Computed values

TiPtAl2 (P4/mmm) by PET-OMat-S (machine-learned potential) => volume per atom 16 Å3/atom
Al2CaSrO5 (Cm) by MACE-MPA-0 (machine-learned potential) => volume per atom 12 Å3/atom
Pt4GeS5 (R-3m) by PET-OMat-S (machine-learned potential) => volume per atom 17 Å3/atom
B8 magnesium telluride, biaxially strained by +4.5% in the (0001) plane by HSE06 hybrid DFT => volume per atom 28 Å3/atom [experiment: unstrained MgTe (P63mc): volume = 33.00 Å³/atom (diffraction)]
sodium tin bromide (P1), ordered, space group Cm, 14% unlike pairs by rev-vdW-DF2 => volume per atom 30 Å3/atom
Al5Ag (P-3m1) by DFT (PBEsol) => volume per atom 16 Å3/atom
GaAg2ScS4 (C2), ordered I-4 structure by r2SCAN meta-GGA => volume per atom 23 Å3/atom
Cd4Se2STe (P1), P1 order with 80% unlike pairs by PET-OMat-S (machine-learned potential) => volume per atom 30 Å3/atom
anatase-type stannic oxide by TM => volume per atom 14 Å3/atom [experiment: SnO2 (P42/mnm): volume = 11.92 Å³/atom (diffraction)]
mu-phase Ni6Ta7 by r2SCAN meta-GGA => volume per atom 14 Å3/atom
C14 Co2Ta, biaxially strained by +1% in the (0001) plane by PET-OMat-S (machine-learned potential) => volume per atom 13 Å3/atom [experiment: unstrained Co2Ta (Fd-3m): volume = 12.59 Å³/atom (diffraction)]
Lu2MgSiSe6 (R-3) by r2SCAN meta-GGA => volume per atom 24 Å3/atom